First-principles data

ordered Sn0.2Si0.8C in R3m, rhombohedral
functional: r2SCAN+rVV10
calculated widest gap near the Fermi level: 1.323 eV
calculated gap between filled and empty levels: 1.323 eV

NbSn2S4Se2 in P3m1, trigonal, neutral sulfur-on-selenium antisite (next to 3 Nb), supercell size: 36 atoms, reference: pure elements
functional: PBE+D3(BJ)
defect formation energy: -0.35 eV

SrSc2ZrO6 in Pmc21, neutral Sc interstitial, 40-atom cell
functional: HSEsol
calculated widest gap near the Fermi level: 4.211 eV
calculated gap between filled and empty levels: 0.786 eV
net spin moment of the cell: 1 μB
largest spin moment on one atom: 0.279 μB

ordered TaSe1.5S0.5 in P3m1, trigonal
functional: LDA
density of states within about 0.4 eV of the Fermi level: 0.492 states/eV per atom

hexagonal GaP(11-20), film thickness 5.8 Å
functional: GGA-PBEsol
surface energy: 0.82 J/m2
experiment: GaP (zinc-blende, F-43m): surface energy = 1.9 J/m² ((110) face)

Cd2MoWO8 in P2, monoclinic, neutral oxygen-site vacancy (site 4 of 4), simulation box of 24 atoms
functional: GGA-PBEsol
calculated widest gap near the Fermi level: 1.442 eV
calculated gap between filled and empty levels: 0.997 eV

SiC in I-4m2, neutral Li interstitial, under +1% of biaxial strain in the (001) plane, 32-atom cell
functional: WC
calculated widest gap near the Fermi level: 1.057 eV
calculated gap between filled and empty levels: 0.000 eV
experiment: undoped SiC (4H polytype, P63mc): band gap = 3.26 eV

luzonite-type In0.25Ga0.75N
functional: r²SCAN
bulk modulus: 179 GPa

BaSrTi2O6 in Imm2, orthorhombic, neutral oxygen-site vacancy (site 3 of 3), simulation box of 30 atoms
functional: GGA-PBE
mean outward shift of the defect site's first shell of neighbours: 0.081 Å
largest shift of a host atom: 0.114 Å

LaSO(110) in Cmce, orthorhombic, film thickness 10.9 Å
functional: GGA-PBE
ionization energy: 3.70 eV

Bi4O4IBr3 in Pm
functional: r²SCAN
volume: 23.5 Å³/atom

ordered Zn0.5Cd0.5Te in Pm, monoclinic
functional: LAK
remark: doubtful: it includes the strain energy of another functional's geometry
energy of mixing from ZnTe and CdTe in the R3m structure: 13.92 meV/atom